Computed values

Within r²SCAN, CuTiSi [P-62m, hexagonal] is found to have a maximum magnetic moment on an individual atom of 0.60 μB, a saturation magnetization of 0.00 T, an absolute value of the spin polarization at E<sub>F</sub> of 0.0 % and an E(lowest non-FM order) − E(FM) of -33 meV per magnetic atom.
FeIBrF [P-4m2, tetragonal] was studied in r2SCAN+rVV10, where its maximum magnetic moment on an individual atom equals 3.66 μB, its saturation magnetization equals 0.00 T and its E(lowest non-FM order) − E(FM) equals -49 meV per magnetic atom.
CrScN<sub>2</sub> [R-3m, rhombohedral] was studied in PBE, where its maximum magnetic moment on an individual atom equals 2.08 μB, its saturation magnetization equals 0.00 T and its E(lowest non-FM order) − E(FM) equals -177 meV per magnetic atom.
MnNiSe<sub>2</sub> [P-3m1, trigonal] was studied in r²SCAN, where its maximum magnetic moment on an individual atom equals 4.23 μB, its saturation magnetization equals 0.49 T and its E(lowest non-FM order) − E(FM) equals 108.6 meV per magnetic atom.
Within r2SCAN+U, BaFeBO4 [P6_3] is found to have a maximum magnetic moment on an individual atom of 3.74 μB, a saturation magnetization of 0.00 T and an E(lowest non-FM order) − E(FM) of -13 meV per magnetic atom.
Co<sub>5</sub>Fe<sub>3</sub>Ti<sub>4</sub> [P-6m2, hexagonal] was studied in r²SCAN, where its maximum magnetic moment on an individual atom equals 2.46 μB, its saturation magnetization equals 0.75 T and its absolute value of the spin polarization at E<sub>F</sub> equals 35 %.
BiMnAsO6 [P312] was studied in r2SCAN+U, where its maximum magnetic moment on an individual atom equals 2.59 μB, its saturation magnetization equals 0.00 T and its E(lowest non-FM order) − E(FM) equals -5 meV per magnetic atom.
WMnLaSrO<sub>6</sub> [I-4, tetragonal] was studied in r2SCAN+U, where its maximum magnetic moment on an individual atom equals 4.13 μB, its saturation magnetization equals 0.00 T and its E(lowest non-FM order) − E(FM) equals -34 meV per magnetic atom.
Mn<sub>2</sub>Ba<sub>8</sub>O<sub>9</sub> [P-3m1, trigonal] was studied in r²SCAN, where its maximum magnetic moment on an individual atom equals 3.24 μB, its saturation magnetization equals 0.00 T and its E(lowest non-FM order) − E(FM) equals -566 meV per magnetic atom.
Within r2SCAN+U, Fe<sub>7</sub>Ca<sub>2</sub>O<sub>11</sub> [P-1, triclinic] is found to have a maximum magnetic moment on an individual atom of 3.88 μB, a saturation magnetization of 0.00 T and an E(lowest non-FM order) − E(FM) of -82 meV per magnetic atom.
CoSi(PO4)2 [C2] was studied in r²SCAN, where its maximum magnetic moment on an individual atom equals 2.49 μB, its saturation magnetization equals 0.00 T and its E(lowest non-FM order) − E(FM) equals -3 meV per magnetic atom.
Ta<sub>3</sub>HfTe<sub>6</sub> [Cm, monoclinic] was studied in r2SCAN+rVV10 (remark: the magnetic order is undecided), where its maximum magnetic moment on an individual atom equals 0.24 μB, its saturation magnetization equals 0.00 T, its absolute value of the spin polarization at E<sub>F</sub> equals 0.0 % and its E(lowest non-FM order) − E(FM) equals -1 meV per magnetic atom.
Within r2SCAN+U, inverse spinel Al<sub>2</sub>NiO<sub>4</sub> [Imma, orthorhombic] is found to have a maximum magnetic moment on an individual atom of 1.68 μB, a saturation magnetization of 0.00 T and an E(lowest non-FM order) − E(FM) of -7 meV per magnetic atom.
NiKO<sub>2</sub> [C2/m, monoclinic] was studied in r2SCAN+U, where its maximum magnetic moment on an individual atom equals 1.04 μB, its saturation magnetization equals 0.00 T and its E(lowest non-FM order) − E(FM) equals -6 meV per magnetic atom.
Within r2SCAN+U, MoCrSr<sub>2</sub>O<sub>6</sub> [I4/m, tetragonal] is found to have a maximum magnetic moment on an individual atom of 2.30 μB, a saturation magnetization of 0.00 T and an E(lowest non-FM order) − E(FM) of -60 meV per magnetic atom.
As measured, GaMn3C (Pm-3m) has a saturation moment per atom of 0.6622 μB (powder, in a saturating field, 4.2 K, high-field magnetisation). As measured, GaMn3C (cubic perovskite type, Pm-3m) has an ordered moment of 1.8 μB (for Mn, 4.2 K, antiferromagnetic state, neutron diffraction). Within PBE, GaMn<sub>3</sub>C [R-3m, rhombohedral] is found to have a maximum magnetic moment on an individual atom of 1.49 μB, a saturation magnetization of 0.00 T, an absolute value of the spin polarization at E<sub>F</sub> of 0.0 % and an E(lowest non-FM order) − E(FM) of -5 meV per magnetic atom.